Computed values

With r2SCAN, we obtain for cubic perovskite SrSiO3 (remark: without LO-TO splitting) an ω_max(Γ) of 635 cm^-1.
With r2SCAN+U, we obtain for MoKP2O7 (P21/c, No. 14) (remark: without LO-TO splitting) an ω_max(Γ) of 1255 cm^-1.
Calculations on Li4(O2)9 (P21/c) with r2SCAN (remark: without LO-TO splitting) yield an ω_max(Γ) of 1566 cm^-1.
In the lab, BaCO3 (Pnma) shows a highest zone-centre phonon of 1520 cm⁻¹ (unpolarised Raman). With r2SCAN, we obtain for BaCO3 (R3m, No. 160) (remark: without LO-TO splitting) an ω_max(Γ) of 1412 cm^-1.
Calculations on InCo4BaO7 (P1, No. 1) with r2SCAN+U (remark: without LO-TO splitting) yield an ω_max(Γ) of 646 cm^-1.
Calculations on Ruddlesden–Popper Mn2Ca3O7 (Cmc21, No. 36) with r2SCAN+U (remark: without LO-TO splitting) yield an ω_max(Γ) of 789 cm^-1.
With r2SCAN, we obtain for Ca3Al2N4 (P21/c) (remark: without LO-TO splitting) an ω_max(Γ) of 906 cm^-1.
With r2SCAN, we obtain for VMg2BiO6 (Pnma, No. 62) (remark: without LO-TO splitting) an ω_max(Γ) of 977 cm^-1.
With r2SCAN+U, we obtain for RuMnBi2O8 (Cmmm, No. 65) (remark: without LO-TO splitting) an ω_max(Γ) of 626 cm^-1.
Calculations on Al5CuTe8 (C2, No. 5) with r2SCAN+rVV10 (remark: without LO-TO splitting) yield an ω_max(Γ) of 349 cm^-1.
With r2SCAN, we obtain for Nb4Sr5O15 (P-3m1, No. 164) (remark: has imaginary modes; without LO-TO splitting) an ω_max(Γ) of 876 cm^-1.
Calculations on alpha-V2Pb3O8 (C2, No. 5) with r2SCAN (remark: without LO-TO splitting) yield an ω_max(Γ) of 850 cm^-1.
With r2SCAN, we obtain for Na3La2(BO3)3 (Amm2) (remark: without LO-TO splitting) an ω_max(Γ) of 1312 cm^-1.
Calculations on AgTbBaS3 (C2/m, No. 12) with r2SCAN+rVV10 (remark: without LO-TO splitting) yield an ω_max(Γ) of 297 cm^-1.
Calculations on NiSbP2O8 (P21/m, No. 11) with r2SCAN+U (remark: has imaginary modes; without LO-TO splitting) yield an ω_max(Γ) of 1215 cm^-1.
Calculations on LiO3 (Imm2, No. 44) with r2SCAN (remark: without LO-TO splitting) yield an ω_max(Γ) of 1115 cm^-1.
With r2SCAN+rVV10, we obtain for Ti3O7H2 (C2/m, No. 12) (remark: has imaginary modes; without LO-TO splitting) an ω_max(Γ) of 3794 cm^-1.
Calculations on VTaF6 (R-3m, No. 166) with r2SCAN+U (remark: has imaginary modes; without LO-TO splitting) yield an ω_max(Γ) of 662 cm^-1.
Calculations on Ta2O5 (C2/m, No. 12) with r2SCAN+rVV10 (remark: without LO-TO splitting) yield an ω_max(Γ) of 1013 cm^-1.
With r2SCAN, we obtain for HfTiO4 (I41/a) (remark: without LO-TO splitting) an ω_max(Γ) of 786 cm^-1.
In experiments on CsAgPSe3 (P21/c), the highest zone-centre phonon is 452 cm⁻¹ (powder, far-infrared absorption in a CsI pellet). With r2SCAN+rVV10, we obtain for CsAgPSe3 (P21/c) (remark: without LO-TO splitting) an ω_max(Γ) of 457 cm^-1.
Calculations on C15b Laves phase SnCu4Mg with r2SCAN (remark: without LO-TO splitting) yield an ω_max(Γ) of 311 cm^-1.
Calculations on BeZn3Te4 (P-43m, No. 215) with r2SCAN+rVV10 (remark: without LO-TO splitting) yield an ω_max(Γ) of 419 cm^-1.
With r2SCAN, we obtain for AlV2C MAX phase (P63/mmc, No. 194) (remark: without LO-TO splitting) an ω_max(Γ) of 700 cm^-1.
With r2SCAN+rVV10, we obtain for SnYKBr6 (P-31c, No. 163) (remark: has imaginary modes; without LO-TO splitting) an ω_max(Γ) of 215 cm^-1.
Calculations on AgScGe (P-62m, No. 189) with r2SCAN (remark: without LO-TO splitting) yield an ω_max(Γ) of 237 cm^-1.
With r2SCAN, we obtain for NbZr4C5 (I4/mmm, No. 139) (remark: without LO-TO splitting) an ω_max(Γ) of 643 cm^-1.
With r2SCAN+rVV10, we obtain for Ag2CdGeTe4 (I-4) (remark: without LO-TO splitting) an ω_max(Γ) of 215 cm^-1.
Calculations on Na4UMo4O16 (I41/a) with r2SCAN+U (remark: without LO-TO splitting) yield an ω_max(Γ) of 950 cm^-1.
With r2SCAN, we obtain for VSbO4 (P21/c, No. 14) (remark: without LO-TO splitting) an ω_max(Γ) of 763 cm^-1.
Calculations on RuNiLa2O6 (P21/c, No. 14) with r2SCAN+U (remark: without LO-TO splitting) yield an ω_max(Γ) of 668 cm^-1.
Calculations on vaterite-type GdBO3 (C2/c, No. 15) with r2SCAN (remark: without LO-TO splitting) yield an ω_max(Γ) of 1183 cm^-1.